Simulation summary

Li3Ga (Fm-3m) (at 3 GPa) was studied in r2SCAN (remark: without LO-TO splitting), where its maximum zone-center phonon frequency (no LO-TO splitting) equals 424 cm^-1.
Within PET-OMAD-S (machine-learned potential), AlRhPdZn intermetallic (F-43m, #216) (remark: without LO-TO splitting) is found to have a maximum zone-center phonon frequency (no LO-TO splitting) of 284 cm^-1.
Zr3S2SeTe3 (R3, #146) was studied in r2SCAN+rVV10 (remark: without LO-TO splitting), where its maximum zone-center phonon frequency (no LO-TO splitting) equals 288 cm^-1.
XeF2 (I4/mmm, #139) was studied in HSE06+D3 (remark: without LO-TO splitting), where its maximum zone-center phonon frequency (no LO-TO splitting) equals 521 cm^-1.
Within MEAM (force field), Co2Fe3 intermetallic (C2/m, #12) (+2.4% biaxial strain in (001), no Poisson relaxation) (remark: without LO-TO splitting) is found to have a maximum zone-center phonon frequency (no LO-TO splitting) of 260 cm^-1.
Co2AlSi2 (cobalt aluminum silicide) (P-3m1, #164) ((0001) plane strained biaxially by +1%) was studied in HSE06 (remark: without LO-TO splitting), where its maximum zone-center phonon frequency (no LO-TO splitting) equals 445 cm^-1.
TiWCoCu intermetallic (Pmmm, #47) (under uniaxial strain of -1% in the [001] direction) was studied in PBEsol (remark: without LO-TO splitting), where its maximum zone-center phonon frequency (no LO-TO splitting) equals 336 cm^-1.
SrTiSb (I4/mmm) was studied in MACE-MPA-0 (machine-learned potential) (remark: without LO-TO splitting), where its maximum zone-center phonon frequency (no LO-TO splitting) equals 163 cm^-1.
argutite (GeO2) (shear strain of +3% between the [001] and [110] directions) was studied in HSE06 (remark: without LO-TO splitting), where its maximum zone-center phonon frequency (no LO-TO splitting) equals 867 cm^-1. In experiments on unstrained GeO2 (rutile, P42/mnm), the highest zone-centre phonon is 870 cm⁻¹ (single crystal, nonpolarized backscattering Raman).
InAl2N3 (indium aluminum nitride) (I-4m2, #119) (under uniaxial strain of +3% in the [110] direction) was studied in PBEsol (remark: without LO-TO splitting), where its maximum zone-center phonon frequency (no LO-TO splitting) equals 698 cm^-1.
Within PET-OMAD-S+D3(BJ) (machine-learned potential), CuAu-ordered CuGaSe2 (remark: without LO-TO splitting) is found to have a maximum zone-center phonon frequency (no LO-TO splitting) of 264 cm^-1. As measured, CuGaSe2 (I-42d) has a highest zone-centre phonon of 257 cm⁻¹ (polarised infrared reflectivity).
Within PBEsol, Ga2Te5 (gallium telluride) (I4/m, #87) (remark: without LO-TO splitting) is found to have a maximum zone-center phonon frequency (no LO-TO splitting) of 231 cm^-1.